According to HSE06, cubic PbTiO$_{3}$ (starting from the Pm-3m structure) has a calculated E$_{g}$ of 2.8 eV. According to PET-OMat-S (machine-learned potential), Fe$_{4}$CoNi$_{3}$ in #99 ((100) biaxial strain, ε = +2.4%) has a strain energy of 14.18 meV/atom and an average in-plane stress (tensile positive) of 8.237 GPa. According to SevenNet-l3i5 (machine-learned potential), CrF$_{3}$ in #167 ((0001) biaxial strain, ε = +2.4%) has a volume of 13 Å³ per atom. According to PBE, cubic double perovskite Sr$_{2}$ZnMoO$_{6}$ (pressurized to 2.5 GPa) has a calculated E$_{g}$ of 2.1 eV. In the lab, Sr2ZnMoO6 (I4/m) at ambient pressure shows a band gap of 2.7 eV (powder, diffuse reflectance).